Calculated properties

[DFT (PBE)] Eu3SiO5 (I4/mcm): ρ_calc = 7.33 g/cm^3, cohesive energy = 5.75 eV atom⁻¹, density of states at the Fermi level = 0.05 per eV per atom
[DFT (PBE)] Li2Mo4O13 (C2): magnetic moment per atom = 0.0 μB/atom
[DFT (r2SCAN)] ThMn2SnC (Cmcm): ρ_calc = 8.55 g/cm^3, signed distance to the hull of all other phases (positive above) = 14 meV/atom, cohesive energy = 4.97 eV atom⁻¹, density of states at the Fermi level = 0.14 per eV per atom
[DFT (PBE)] tetrasodium silicate (P-42_1c): ρ_calc = 2.56 g/cm^3, cohesive energy = 4.40 eV atom⁻¹ [experimental value: Na4SiO4 (P-1): density = 2.5 g/cm³]
[DFT (r2SCAN)] AlBN2 (I-42d): formation energy = -1.2 eV atom⁻¹
[DFT (r2SCAN)] BeSiP2 (I-42d): formation energy = -0.4 eV atom⁻¹
[r2SCAN+rVV10] cadmium monoantimonide (Pbca): calculated band gap = 0.3 eV [experimental value: band gap = 0.45 eV (300 K, quoted from Ermanis and Miller)]
[DFT (r2SCAN)] Ba4Ta2WMoO12 (I4_1/amd): maximum local moment m_max = 1.47 μ_B, saturation magnetic polarisation J_s = 0.00 T
[DFT (r2SCAN)] BaCrHO2 (P4/mmm): bulk modulus B_0 = 134 GPa
[DFT (r2SCAN)] NaNi2Te3 (R-3m): mean atomic volume = 25 Å³ per atom
[PBE0] CsRb2F6 (P-3m1): magnetic moment per atom = 0.3 μB/atom
[DFT (r2SCAN)] NiPtAl2 (P4/mmm): ρ_calc = 9.68 g/cm^3, signed distance to the hull of all other phases (positive above) = 73 meV/atom, cohesive energy = 5.20 eV atom⁻¹, density of states at the Fermi level = 0.40 per eV per atom
[DFT (r2SCAN)] KYbPd2H6 (Fm-3m): ρ_calc = 6.93 g/cm^3, cohesive energy = 2.93 eV atom⁻¹, density of states at the Fermi level = 0.361 per eV per atom
[DFT (r2SCAN)] KLaPdO3 (C2/m): magnetic moment per atom = 0.0 μB/atom
[r2SCAN+rVV10] B7Se2 (C2): formation energy = -0.1 eV atom⁻¹
[DFT (r2SCAN)] Li7Si2B3O12 (P-4): calculated band gap = 6.5 eV
[r2SCAN+rVV10] Cs2AgAuF6 (I4/mmm): ρ_calc = 6.16 g/cm^3, signed distance to the hull of all other phases (positive above) = 12 meV/atom, cohesive energy = 3.43 eV atom⁻¹
[DFT (PBEsol)] Sc2CoNi3Sn2 (Pn-3m): mean atomic volume = 15 Å³ per atom
[r2SCAN+rVV10] UZrO5 (C2/c): magnetic moment per atom = 0.0 μB/atom
[DFT (r2SCAN)] YMgAu2 (Fm-3m): shear modulus = 18 GPa, Young's modulus E = 50 GPa
[hybrid DFT (HSE06)] Sr2SCl2 (P6_3mc): calculated smallest direct gap = 5.26 eV
[DFT (r2SCAN)] LiCu3SeS (P2_1/m): formation energy = -0.4 eV atom⁻¹
[DFT (r2SCAN)] RbNaZrF6 (Cmcm): magnetic moment per atom = 0.0 μB/atom
[DFT (r2SCAN)] Sr3CaB8O16 (P2): formation energy = -2.9 eV atom⁻¹